According to PBEsol+SOC, an Ir_Co center (site 1 of 7) in Co7 Rh5 in P3m1, no. 156 (Ir doping level: 14.3%) has a density of states within about 0.4 eV of the Fermi level of 1.250 states/eV per atom, a net spin moment of the cell of 11.54 μB, a largest spin moment on one atom of 1.818 μB and a largest orbital moment on one atom, in size of 0.102 μB.
At the DFT-HSE06 level, a Cu_Ga center in chalcopyrite silver thiogallate (1 out of 8) shows a calculated widest gap near the Fermi level of 1.665 eV, a calculated gap between filled and empty levels of 0.000 eV, a net spin moment of the cell of 2 μB and a largest spin moment on one atom of 0.440 μB. Experimentally, undoped AgGaS2 (I-42d) has a band gap of 2.62 eV (298 K).
According to DFT-HSE06, the (110) surface of LaGa4Al in Cmcm (8.6 Å film) (remark: doubtful) has a density of states within about 0.2 eV of the Fermi level of 0.188 states/eV per atom.
At the PET-OMat-S (machine-learned potential) level, Au6 Mg1 Pd1 in Fmmm, no. 69 shows a volume of 17 Å³ per atom.
At the BEEF-vdW level, Ca2RuRhO6 in C2/m shows a net magnetic moment of 0.0 μB per atom.
According to DFT-r2SCAN, a Ru_In center in alpha-copper indium diselenide (1 out of 8) has a lattice constant a of 5.788 Å, a lattice constant c of 11.50 Å, a mean distance from the doped site to its 4 nearest neighbours of 2.425 Å and a change in volume per atom of -2.031 %.
At the PBEsol+DMFT level, a (001) slab of Co1 Ir3 Ru1 (≈10-Å-thick layer, indices in the ordered crystal's lattice basis) shows a largest lasting moment of a d shell in the paramagnet of 0.539 μB, a largest instantaneous moment of a d shell of 1.637 μB and a mass enhancement of the quasiparticles of 1.387.
At the DFT-r2SCAN level, Ag3 Ba2 Mg1 Zn4 in P-4m2, no. 115 shows a lattice constant a of 4.535 Å and a lattice constant c of 11.56 Å.
According to DFT-PBEsol, a P_S center (site 1 of 3) in Pd1 S8 Ti4 in C2/m, no. 12 (1 out of 16) has a density of states within about 0.4 eV of the Fermi level of 0.384 states/eV per atom.
According to DFT (LDA), a W_Ta center in D022 tantalum trialuminide in I4/mmm, no. 139 (1 out of 9) has a density of states within about 0.4 eV of the Fermi level of 0.217 states/eV per atom.
At the rev-vdW-DF2 level, the (110) surface of NbRu3Ge2 in P4/mmm (10.6 Å film) (remark: doubtful: it includes the strain energy of another functional's geometry) shows a surface energy of 1.8 J/m².
At the PBEsol+D3 level, the (100) face of Cs2 I4 Mg1 in I4/mmm, no. 139 (thickness t = 11.6 Å) (remark: doubtful: it includes the strain energy of another functional's geometry) shows a surface energy of 0.2 J/m².
At the DFT-PBEsol level, Al4 Ir5 Zn1 in P4/mmm, no. 123 shows a volume of 13 Å³ per atom.
At the HISS level, an Ag_Mg center in B4 Co4 Mg1 Sc1 in P4/mmm, no. 123 (1 out of 4) shows a density of states within about 0.4 eV of the Fermi level of 0.150 states/eV per atom.
According to SevenNet-l3i5+D3(BJ) (machine-learned potential), Ba2Ag4Sn2SeS5Te2 in P1 has a volume of 26 Å³ per atom.
According to HISS, the (001) face of Pt2 Rh1 in I4₁/amd, no. 141 (thickness t = 11.6 Å) has a calculated band gap of 0.0 eV.
According to DFT-r2SCAN, the (010) surface of Mg2Au3Cu in Cmmm (6.7 Å film) has a calculated band gap of 0.0 eV.
According to SevenNet-l3i5 (machine-learned potential), a V_Mo× center (site 3 of 5) in Ir4 Mo5 Pt2 W1 in Pmm2, no. 25 (48 atoms per supercell, pure elements as reference) has a formation energy of 1.7 eV.
At the TASK level, Ba1 Ga2 O7 Sb2 in R32, no. 155 shows a mean electron effective mass of 1.00 electron masses.
According to DD-RSH-CAM, Al2 Hf3 O12 Sr3 in R3, no. 146 has a calculated widest gap near the Fermi level of 7.389 eV and a calculated gap between filled and empty levels of 7.389 eV.
According to PET-OMat-S (machine-learned potential), Nb2FeGa3 in P63/mmc (remark: without LO-TO splitting) has a highest zone-center phonon frequency of 348 cm⁻¹.
At the DFT-HSE06 level, the (100) surface of YZnSbO in P4/nmm (4.0 Å film) shows a calculated band gap of 1.1 eV.
At the DFT-r2SCAN level, a V_In× center in In1 N3 Sc2 in P2/m, no. 10 (supercell of 24 atoms) shows a mean outward shift of the defect site's first shell of neighbours of 0.089 Å and a largest shift of a host atom of 0.119 Å.
According to DFT-r2SCAN, the (001) face of Cr1 Rh2 in I4₁/amd, no. 141 (thickness t = 5.6 Å) (remark: doubtful) has a calculated band gap of 0.0 eV.
At the DFT-r2SCAN level, the (001) surface of Nb6Mo5Ge in Immm (20.3 Å film) shows a mean distance to the nearest neighbour of 2.735 Å, a distance between the film's outermost nuclei of 18.14 Å and a shortest distance between two atoms of 2.634 Å.
At the DFT-HSE06 level, hexagonal InGaO3 in P63/mmc shows a lattice constant a of 3.317 Å and a lattice constant c of 12.04 Å. Measurements on it find a = 3.31, c = 12.039 Å (diffraction).
According to PET-OMAD-S (machine-learned potential), a V_W× center (next to 3 Mo, 4 Ta and 7 W) in Mo1 Ta2 W4 in R-3m, no. 166 (28 atoms per supercell, pure elements as reference) has a formation energy of 3.5 eV.
According to MACE-MPA-0 (machine-learned potential), a Ba_Sr center (next to 1 Au and 2 Pd) in Au1 Pd5 Sr8 in I-4, no. 82 (1 out of 16) has a substitution energy of 0.1 eV.
According to DFT-r2SCAN, the (110) face of half-Heusler TiRhSb (thickness t = 4.3 Å) has an electron affinity of 4.0 eV.
According to PET-MAD-S 1.6 (machine-learned potential), a V_Hg× center in ordered Hg₀.₅Zn₀.₅Te in Pna2₁, no. 33 (32 atoms per supercell, pure elements as reference) has a formation energy of 1.6 eV.
According to SG4, In1 Mg2 Nb1 Rh4 in P4/mmm, no. 123 has a density of states within about 0.4 eV of the Fermi level of 0.334 states/eV per atom.
At the vdW-DF3-opt2 level, the (010) face of Ag1 Al1 Sr2 in P2₁/m, no. 11 (thickness t = 4.7 Å) shows a work function of 2.9 eV.